Calculated properties

crystal, space group, system, theory, remark, result, lab value
LaNiGa2, Cmmm, +1.2% uniaxial strain along [010], PBEsol, -, computed band gap 0.00 eV, -
Sr2NbPbO6, P4/mmm, at 12 GPa, PBEsol, -, lattice constant a 5.830 Å; lattice constant c 4.065 Å; density 6.867 g/cm³; mean distance to the nearest neighbour 2.145 Å; mean distance from the Pb site to its 6 nearest neighbours 2.152 Å, -
InGaAl2Sb4, R3m, -, SevenNet-l3i5 (machine-learned potential), -, lowest optical phonon at the zone centre (negative if imaginary) 27.97 cm⁻¹, -
VSe, "P6₃/mmc, No. 194", with the lattice vectors of NiSe, PBE, doubtful, "density of states within about 0.2 eV of the Fermi level 1.019 states/eV per atom; Drude plasma energy (in the basal plane) 3.601 eV; resistivity times mean free path, ρλ (in the basal plane) 13.57 10⁻¹⁶ Ω m²", -
SiC, "R3m, No. 160", -, revPBE, -, computed band gap 0.40 eV, SiC (2H): band gap = 3.33 eV (low temperature)
Al₂AsSb, "P3m1, No. 156", -, PET-OMat-S (machine-learned potential), -, lowest optical phonon at the zone centre (negative if imaginary) 59.37 cm⁻¹, -
LuGaAl2O6, R3, -, PBE, doubtful, hole mass (harmonic mean over directions) 3.211 m_e, -
InGaAlAs₃, "Imm2, No. 44", -, PBEsol, -, density 4.926 g/cm³; mean distance to the nearest neighbour 2.491 Å; lattice constant a 4.101 Å; lattice constant b 4.108 Å; lattice constant c 17.46 Å; mean distance from the As site to its 4 nearest neighbours 2.517 Å, -
PdCoNi₆, "P4/mmm, No. 123", -, MACE-MPA-0 (machine-learned potential), -, volume 11.6 Å³/atom, -
2H-Ag, -, "under uniaxial strain of +1% in the [0001] direction, other dimensions fixed", PBE, -, mean distance to the nearest neighbour 2.937 Å; shortest distance from Ag to its first shell of neighbours 2.937 Å; longest distance from Ag to its first shell of neighbours 2.951 Å, -
HfVO₄, "I-4m2, No. 119", ferromagnetic, PBEsol, -, lattice constant a 3.843 Å; lattice constant c 9.932 Å; density 6.645 g/cm³; mean distance to the nearest neighbour 1.946 Å, -
In₂AuCl₃, "P-3m1, No. 164", -, PBEsol, -, computed band gap 0.95 eV, -
ZrTiO₄, "P-4m2, No. 115", P = 2.5 GPa, PBEsol, -, computed band gap 2.38 eV, "ZrTiO4 (alloy, Pbcn) at ambient pressure: band gap = 3.65 eV (diffuse reflectance at room temperature)"
In3AlN4, R3m, -, HSE06, -, computed band gap 1.11 eV, -
NaAu2, Fd-3m, at 2.5 GPa, MACE-MPA-0 (machine-learned potential), -, longitudinal speed of sound in a polycrystal 3.061 km/s; transverse speed of sound in a polycrystal 1.520 km/s; elastic Debye temperature 186.1 K, -
MnFe₄Pt₂Ni₃, "Pm, No. 6", "under uniaxial strain of +1% in the [010] direction, other dimensions fixed", PBE, -, mean distance to the nearest neighbour 2.528 Å; shortest distance from Ni to its first shell of neighbours 2.517 Å; longest distance from Ni to its first shell of neighbours 2.694 Å, -
NaCuF2, P4/mmm, -, WC, -, volume 11.7 Å³/atom, -
BaSrTi₂O₆, "Amm2, No. 38", +1.2% (001) biaxial strain, rigid-ion Morse (force field), doubtful, "energy relative to the unstrained cell 3.795 meV/atom; mean in-plane stress, positive in tension 3.997 GPa", -
τ-Hf₃Ni₂₀B₆, -, -, PBE, -, energy of formation -0.45 eV/atom, -
Ta3NbO10, Pm, -3.6% biaxial strain in the (001) plane, PBEsol, -, "hole mass (harmonic mean over directions) 1.804 m_e; energy relative to the unstrained cell 24.40 meV/atom; mean in-plane stress, positive in tension -5.345 GPa", -
hcp Ru, P63/mmc, -, PBEsol, -, density of states within about 0.2 eV of the Fermi level 0.791 states/eV per atom; mean Fermi velocity 6.590 10⁵ m/s, -
Ba₂ZrTiO₆, "Fm-3m, No. 225", -, PBE, -, volume 14.0 Å³/atom, -
AlSb, F-43m, -, PBE, without LO-TO splitting, top optical phonon 305 cm-1, highest zone-centre phonon = 319 cm⁻¹ (infrared reststrahlen reflectivity)
Nb₂W₅, "C2/m, No. 12", uniaxially strained by +1% along [100], PBEsol, -, volume 16.2 Å³/atom, -
cubic CsPbBr3, Pm-3m, +1.6% uniaxial strain along [111], PBEsol, -, "hole mass (harmonic mean over directions) 0.135 m_e; energy relative to the unstrained cell 0.380 meV/atom; uniaxial stress, positive in tension 0.181 GPa", unstrained CsPbBr3 (Pnma): hole mass = 0.26 m_e (angle-resolved photoelectron spectroscopy)
NbP4, P4/mmm, -, MACE-MPA-0 (machine-learned potential), -, volume 16.5 Å³/atom, -
Ta₂Re₂SeTe₇, "P3m1, No. 156", P = 4.5 GPa, rVV10, -, volume 24.5 Å³/atom, -
Pb₃SnS₂Se₂, "Pmmm, No. 47", -, r2SCAN, -, volume 27.6 Å³/atom, -
NiGe, "P6₃/mmc, No. 194", -, LDA, -, energy of formation -0.28 eV/atom, -
LaPt2GeSi, Pmm2, "+4.5% biaxial strain in the (100) plane, other dimensions held", PBEsol, -, computed band gap 0.00 eV, -
TaSnPt₂Te₈, "P2/m, No. 10", -, r²SCAN+D3(BJ), -, computed band gap 0.00 eV, -
AlI₃, -, "two-dimensional structure, biaxially strained in plane by +3%", PBE, -, electron affinity 3.91 eV, -